2H-SiC (P63mc) by GFN1-xTB (tight binding) -> cell volume per atom 11.3 A^3/atom; vs experiment: volume 10.34 Å³/atom (diffraction)
Fe4Co3Pd (Im-3m) by EAM (force field) -> cell volume per atom 11.8 A^3/atom
LaAlSi (I41md), +1.2% biaxial strain in the (001) plane by LDA -> cell volume per atom 22.2 A^3/atom
orthorhombic lead monoxide (#31), -0.75% equibiaxial strain in (010) by r2SCAN+rVV10 -> cell volume per atom 18.5 A^3/atom; vs experiment: unstrained PbO (P4/nmm): volume 19.88 Å³/atom (300 K, diffraction)
monoclinic NbTaO4 (#14) by MACE-MPA-0 (machine-learned potential) -> cell volume per atom 12.1 A^3/atom
FeRuP (Amm2) by MACE-MPA-0 (machine-learned potential) -> cell volume per atom 12.5 A^3/atom
monoclinic Ni7Co2Mn3 (#10), -0.8% equibiaxial strain in (001) by PBEsol -> cell volume per atom 10.5 A^3/atom
NbMoCSi (Pmn21) by PBEsol -> cell volume per atom 12.9 A^3/atom